* RuPt [P4/mmm], shear strain of +6.75% between the [100] and [001] directions: HSE06 hybrid DFT calculated band gap 0.0 eV
* NaLi2AcP2 [P-3m1], biaxially strained by -3% in the (0001) plane: DFT (PBEsol) energy relative to the unstrained cell 14.59 meV/atom, mean in-plane stress, positive in tension -4.105 GPa
* AgMgSbO4 [I-4]: HISS calculated band gap 3.7 eV
* TaCuSi2 [P4/nmm]: PET-OMat-S (machine-learned potential) (remark: without LO-TO splitting) highest zone-center phonon 358 cm-1
* NbSi4C5 [I-4]: PET-OMAD-S (machine-learned potential) volume 11 Å³/atom
* Mo7Ir [Pm-3]: DFT (PBEsol) (remark: doubtful) density of states within about 0.2 eV of the Fermi level 0.726 states/eV per atom
* BaYAgSTeSe [Cmc21]: optB86b-vdW (remark: doubtful: it includes the strain energy of another functional's geometry) energy of mixing from BaYAgSSe2 and BaYAgSTe2 in the Cmcm structure 6.608 meV/atom
* SrHfCuAs2 [I-4m2]: r2SCAN+rVV10 calculated band gap 0.0 eV
* Cs3K2AgSb2 [R-3m], biaxially strained by -1.5% in the (0001) plane: OFR2 energy relative to the unstrained cell 2.523 meV/atom, mean in-plane stress, positive in tension -0.667 GPa
* Mg3CdSSeTe2 [Cm]: DFT (PBEsol) lowest optical phonon at the zone centre (negative if imaginary) 52.31 cm⁻¹, mean electronic relative permittivity 5.724, long-wavelength refractive index (mean over directions) 2.393
* SrPbWMoO8 [I-4]: r2SCAN meta-GGA (remark: without LO-TO splitting) highest zone-center phonon 927 cm-1
* molybdenum disulfide (MoS2) [R-3m]: PBEsol+DMFT largest lasting moment of a d shell in the paramagnet 0.106 μB, largest instantaneous moment of a d shell 1.765 μB, mass enhancement of the quasiparticles 1.090
* FrCsAgGaCl6 [F-43m]: DFT (PBEsol) lowest optical phonon at the zone centre (negative if imaginary) 47.18 cm⁻¹, birefringence (extraordinary less ordinary index) 0.000
* TlO [I4/mmm]: DFT (PBEsol) volume 20 Å³/atom
* RbLi2AsBr6 [R-3]: PET-OMat-S (machine-learned potential) elastic constant C44 3.62 GPa, Poisson's ratio (Hill average) 0.280, longitudinal speed of sound in a polycrystal 2.478 km/s, transverse speed of sound in a polycrystal 1.370 km/s, elastic Debye temperature 140.8 K
* AuAgSn [F-43m]: N12 density of states within about 0.2 eV of the Fermi level 0.374 states/eV per atom, mean Fermi velocity 10.89 10⁵ m/s
* BNbO4 [F-43m]: DFT (PBEsol) bulk modulus 133 GPa
* NbMoRhAl5 [Pmm2]: MACE-MPA-0 (machine-learned potential) (remark: without LO-TO splitting) highest zone-center phonon 368 cm-1
* MgBeGe2Sb4 [I-4]: MACE-MPA-0 (machine-learned potential) volume 29 Å³/atom
* Hf3TiN4Br4 [Pm]: r2SCAN0+SOC calculated band gap 3.1 eV
* CdO [Fm-3m], +0.8% biaxial strain in the (001) plane: HISS volume 13 Å³/atom [expt.: unstrained CdO (Fm-3m): volume 12.95 Å³/atom (diffraction)]
* SrAu3Ag2 [P6/mmm]: OFR2 volume 21 Å³/atom
* WC-type HfS [P-6m2]: r2SCAN meta-GGA density of states within about 0.2 eV of the Fermi level 0.062 states/eV per atom
* YAg2In4 [P4/mmm]: r2SCAN meta-GGA density 7.796 g/cm³, mean distance to the nearest neighbour 2.930 Å, lattice constant a 4.720 Å, lattice constant c 7.303 Å, mean distance from the Y site to its 14 nearest neighbours 3.263 Å